First-principles data

compound & space group & case & experimental value & theory & remark & result \\
\hline
Nb2O5 & Pmmn & (010) surface, 6.4 Å film & bulk Nb2O5 (U3O8 type): band gap 3.3 eV & DFT (PBEsol) & - & calculated electronic band gap 1.76 eV \\
ordered Hf$_{2}$ZrAl$_{0.75}$Ga$_{0.25}$ & No. 42 & - & - & DFT-LDA & - & ΔH$_{f}$ -0.17 eV per atom \\
Cu$_{6}$AlSn & No. 25 & - & - & DFT-LDA & doubtful: it includes the strain energy of another functional's geometry & mixing energy relative to Cu$_{3}$Sn and Cu$_{3}$Al in the Pmmn structure 12.56 meV atom⁻¹ \\
orthorhombic ZnSiN$_{2}$ & No. 33 & Ga dopant on a Si site (Ga$_\text{Si}$), 1 in 8 & - & DFT (PBE) & - & lattice constant a 5.325 Å; cell length b 6.333 Å; lattice parameter c 5.096 Å; average of the 4 shortest interatomic distances from the doping site 1.928 Å; volumetric strain based on volume per atom 1.793 % \\
In$_{3}$PSb$_{2}$ & No. 44 & (010) surface plane, 13.4 Å film & - & DFT (PBE) & - & electron affinity χ 4.16 eV \\
NiAs-type SnCu & - & (11$\bar{2}$0) surface plane, 4.1 Å film & - & DFT (PBEsol) & - & density of states within about 0.2 eV of the Fermi energy 0.535 states/eV per atom \\
InAlSe3 & R32 & - & - & PET-OMat-S+D3(BJ) (machine-learned potential) & - & ΔH$_{f}$ -0.61 eV per atom \\
ordered Hf$_{0.5}$Zr$_{0.5}$As$_{2}$ & No. 31 & (100) surface plane, 5.5 Å film & - & DFT-LDA & - & density of states within about 0.2 eV of the Fermi energy 0.442 states/eV per atom \\
ordered PbS$_{0.5}$Se$_{0.5}$ & No. 123 & (110) surface plane, 9.0 Å film & bulk PbS0.5Se0.5 (alloy, Fm-3m): band gap 0.33 eV (300 K) & DFT (PBEsol) & - & calculated electronic band gap 0.59 eV \\
GeSiC2 & P-6m2 & Bi substituting for Ge, 1 in 9 & - & DFT-LDA & doubtful: the moment doesn't fit the electron count, so bands are partly filled on this k-mesh & cell spin magnetic moment 0.862 Bohr magnetons; largest single-site spin moment (m$_{max}$) 0.158 Bohr magnetons \\
skippenite (Bi$_{2}$Se$_{2}$Te) & - & 2D form, 3 layers & bulk Bi2Se2Te (alloy, R-3m): band gap 0.25 eV (ARPES at 10-80 K) & r2SCAN+D3(BJ) & - & calculated lowest direct bandgap 0.894 eV \\
LiAgTa$_{2}$O$_{6}$ & No. 146 & - & - & HSE06 hybrid DFT & - & calculated maximum bandgap in the neighbourhood of the Fermi energy 3.771 eV; calculated energy gap between occupied and unoccupied states 3.771 eV \\
ordered Hf$_{0.5}$Ti$_{0.5}$Si$_{0.5}$Ge$_{0.5}$ & No. 1 & neutral Ge-site vacancy (V$_\text{Ge}$) (next to 3 Hf, 2 Si and 4 Ti), 32-atom cell, from the pure elements & - & DFT (PBE) & doubtful: it includes the strain energy of another functional's geometry & defect formation energy 1.95 eV \\
ordered Hf$_{0.75}$Zr$_{0.25}$S$_{2}$ & No. 164 & neutral H at an interstitial site (H$_\text{i}$), 36-atom cell, from the pure elements & - & DFT (PBE) & doubtful: it includes the strain energy of another functional's geometry & defect formation energy 0.88 eV \\
2H-MoTe$_{2}$ & - & under +1% of biaxial strain in the (0001) plane & unstrained MoTe2 (trigonal prismatic coordination, P63/mmc): a = 3.517 Å & rev-vdW-DF2 & - & lattice constant a 3.570 Å; lattice parameter c 13.99 Å \\
Mo$_{6}$C$_{5}$ & No. 12 & (110) surface plane, 8.8 Å film & - & r2SCAN meta-GGA & - & mean NN distance 2.003 Å; slab thickness d between the centres of the outermost atoms 7.449 Å; minimum distance between any two atoms 1.937 Å \\
Cd$_{3}$F$_{2}$Br$_{2}$Cl$_{2}$ & No. 69 & - & - & optB88-vdW & doubtful & hole effective mass m$_{h}$* harmonically averaged over directions 2.657 m0 \\
GeSi$_{2}$N$_{4}$ & No. 74 & neutral Si on the Ge site (Si$_\text{Ge}$), 28-atom cell & - & DFT-LDA & - & calculated maximum bandgap in the neighbourhood of the Fermi energy 2.036 eV; calculated energy gap between occupied and unoccupied states 2.036 eV \\
Ag5Cu2Al5 & P3m1 & Pb substituting for Ag (next to 6 Ag and 6 Al), 6.67% Pb & - & DFT (PBE) & - & density of states within about 0.4 eV of the Fermi energy 0.311 states/eV per atom \\
rock-salt ScN & - & (001) surface plane, 4.5 Å film & bulk ScN (Fm-3m): band gap 0.9 eV & PW91 & - & calculated electronic band gap 0.49 eV \\
ordered Sn$_{0.5}$Ge$_{0.5}$ & No. 216 & - & - & DFT (PBEsol) & doubtful & density of states within about 0.2 eV of the Fermi energy 0.047 states/eV per atom \\
AgInTe$_{2}$ & No. 160 & - & AgInTe2 (I-42d): formation enthalpy -115 kJ/mol (at 298 K, by electromotive force measurements) & PET-OMAD-S (machine-learned potential) & - & ΔH$_{f}$ -0.16 eV per atom \\
IrSbTe & No. 29 & - & - & r2SCAN meta-GGA & doubtful: it includes the strain energy of another functional's geometry & ΔH$_{f}$ -0.50 eV per atom \\
ThCu$_{2}$Si$_{2}$ & No. 139 & - & a = 4.104, c = 9.864 Å (ThCr2Si2 type, X-ray diffraction) & r2SCAN meta-GGA & - & lattice constant a 4.119 Å; lattice parameter c 9.743 Å; crystallographic density D$_{x}$ 8.346 g/cm³; mean NN distance 2.546 Å; minimum distance between any two atoms 2.387 Å \\
dhcp Al & No. 194 & (0001) surface plane, 4.7 Å film & bulk Al (Fm-3m): band gap 0 eV (a metal, no gap) & WC & - & calculated electronic band gap 0.00 eV \\
CuGaSSe & No. 9 & (010) surface plane, 3.8 Å film & - & DFT (PBEsol) & - & E$_{surf}$ 0.39 J/m^2 \\
zinc-blende AlP & No. 216 & (110) surface plane, 5.8 Å film & - & DFT (PBE) & doubtful: it includes the strain energy of another functional's geometry & E$_{surf}$ 0.96 J/m^2 \\
CsRbPdBr$_{5}$Cl & No. 44 & - & - & PET-OMAD-S+D3(BJ) (machine-learned potential) & - & G$_{VRH}$ 10.07 GPa; Hill-averaged Young's modulus 25.67 GPa; highest Gamma-point phonon wavenumber of the calculated cell 309.7 1/cm; mixing energy relative to CsRbPdCl$_{6}$ and CsRbPdBr$_{6}$ in the F$\bar{4}$3m structure 2.714 meV atom⁻¹; Poisson's ratio ν$_{H}$ in the Hill approximation 0.275; longitudinal sound velocity v$_{l}$ (polycrystalline) 2.561 km/s \\
MgZnScAl3O8 & R3m & - & - & rigid-ion Morse (force field) & - & volume per atom 10.0 A^3/atom \\
Cu & Fm-3m & neutral C interstitial, 27-atom cell, from the pure elements & - & PBE+D3 & doubtful: it includes the strain energy of another functional's geometry & defect formation energy 2.90 eV \\
In2GaAl3Sb2As4 & Cm & - & - & DFT (PBEsol) & - & ΔH$_{f}$ -0.23 eV per atom \\
SnSb2S2Te2 & R3m & - & - & optB88-vdW & - & G$_{VRH}$ 19.17 GPa; Hill-averaged Young's modulus 48.53 GPa; elastic constant C$_{11}$ 78.49 GPa; elastic constant C$_{12}$ 24.36 GPa; elastic constant C$_{13}$ 22.96 GPa; elastic constant C$_{33}$ 36.18 GPa \\